[RPBE] lead germanide (PbGe₅) (P2₁): calculated bandgap = 0.00 eV
[HSE06] MgTa2O6 (Amm2): calculated bandgap = 5.29 eV [experimental value: MgTa2O6 (P42/mnm): optical gap 4.28 eV (at an unstated temperature, from the absorption edge in transmission, on a single crystal)]
[PBE] scandium germanide (ScGe) (Cmcm), (001) surface, 16.8 Å thick: calculated bandgap = 0.00 eV
[LDA] ordered InTe₀.₂₅Se₀.₅S₀.₂₅ (Pm), sheet, 1 layer thick: calculated bandgap = 1.30 eV